Li2O (space group Fm-3m) by r²SCAN → melting temperature 1576 K [measured: melting point = 1427 °C (antifluorite)]
PbFCl-type SrFCl by r²SCAN → melting temperature 1128 K [measured: melting point = 1235 K (PbFCl type)]
B3 AlP by r²SCAN → melting temperature 2224 K [measured: melting point = 2820 K (handbook compilation)]
KI (space group Fm-3m) by r²SCAN → melting temperature 876.3 K, ν_VRH 0.274, longitudinal sound velocity vl (polycrystalline) 2.626 km/s, aggregate shear-wave velocity VS 1.465 km/s, Debye temperature from elastic constants 136.9 K [measured: melting point = 685 °C, or 958 K, Poisson's ratio = 0.265 (298.15 K), longitudinal speed of sound = 2.62 km/s (at 298 K), transverse speed of sound = 1.371 km/s (NaCl structure, polycrystal, derived from elastic constants and density, VRH average), Debye temperature = 132 K (rocksalt, calorimetric, low-temperature limit)]
cubic CsCaBr3 by r²SCAN → melting temperature 935.4 K [measured: melting point = 1096 K (differential thermal analysis)]
stannite Cu2CdSnSe4 by r²SCAN → melting temperature 893.2 K [measured: melting point = 1054 K]
B1 NaI, at 0.5 GPa by r²SCAN → melting temperature 1007 K [measured: NaI (Fm-3m) at ambient pressure: melting point = 662 °C]
cubic Mg2Sn, at 2 GPa by r²SCAN → melting temperature 1100 K [measured: Mg2Sn (cubic, Fm-3m) at ambient pressure: melting point = 778 °C, or 1051 K]
B20 RuGe (space group P2_13), at 6 GPa by r²SCAN → melting temperature 1843 K [measured: RuGe (P213) at ambient pressure: melting point = 1500 °C (approximate)]
ellisite (Tl3AsS3) (space group R3m), at 6 GPa by r²SCAN → melting temperature 900.5 K [measured: Tl3AsS3 (R3m): melting point = 295 °C, or 568 K (incongruent, decomposes on fusion, freezing-point curves)]
rock-salt SrSe, at 8 GPa by r²SCAN → melting temperature 3343 K [measured: SrSe (Fm-3m) at ambient pressure: melting point = 1873 K (phase diagram)]
B1 PbTe, at 1.5 GPa by GGA-PBEsol → melting temperature 1191 K [measured: PbTe (Fm-3m) at ambient pressure: melting point = 925 °C (congruent melting point)]
rhombohedral thallium bismuth sulfide TlBiS2 (space group R-3m), at 1.5 GPa by r²SCAN → melting temperature 1165 K [measured: TlBiS2 (R-3m) at ambient pressure: melting point = 740 °C]
B20 CoSi (space group P213), at 8 GPa by r²SCAN → melting temperature 2238 K [measured: CoSi (P213) at ambient pressure: melting point = 1733 K]
CsCl-type CsBr (space group Pm-3m), at 1 GPa by r²SCAN → melting temperature 1187 K [measured: CsBr (Pm-3m) at ambient pressure: melting point = 636 °C (approximate)]